DFT results

| Formula | Space group | System | Functional | Remark | Largest local magnetic moment (spin contribution) [μB] | observed |
|---|---|---|---|---|---|---|
| CrBr3 | - | sheet, +0.5% biaxial strain in its plane | r2SCAN+rVV10 | - | 3.014 | - |
| Sr2NiMoO6 (strontium nickel molybdate) | I4/m | - | r2SCAN+rVV10 | - | 1.671 | ordered moment 1.88 μB (for Ni, at 20 K, by neutron diffraction, on a powder) |
| K3MnF5 | P4/mbm | - | PBE+U | - | 4.610 | - |
| MoOS | F-43m | - | PBE | - | 1.697 | - |
| CuCr2Se4 | Fd-3m | - | HSE03 | - | 2.866 | ordered moment 2.81 μB (for Cr, neutron diffraction) |
| Rb7MnP4 | Pmn21 | - | PBE | - | 2.130 | - |
| LiFeS2O8 | C2/m | under an applied pressure of 6 GPa | PBE | - | 3.953 | LiFeS2O8 (P21/c) at ambient pressure: ordered moment 4.33 μB (for Fe, 1.85 K, neutron powder diffraction) |
| Nb4Ni2C | Fd-3m | - | PBE | - | 0.000 | - |
| NaY2FeO6 | R-3 | - | HSE06 | - | 2.689 | - |
| NiB2O4F | P32 | - | r²SCAN | - | 1.610 | - |
| Co21B6Ge2 | Fm-3m | - | PBE | - | 1.710 | - |
| MnZrO3 | R-3 | - | PBE | - | 4.401 | - |
| ScBi2FeO6 | R3 | biaxially strained by +2% in the (0001) plane | PBE0 | - | 4.199 | - |
| V2BiO6 | P42/mnm | - | r²SCAN | - | 0.780 | - |
| Lu4Co2Ni11B4 | Cmmm | - | PBE | - | 0.680 | - |
| FePb2TaO6 | Fm-3m | -3% uniaxial strain along [001] | HSE06 | not the ground state | 4.245 | unstrained FePb2TaO6 (alloy, R3m): ordered moment 3.08 μB (for Fe, 10 K, neutron powder diffraction) |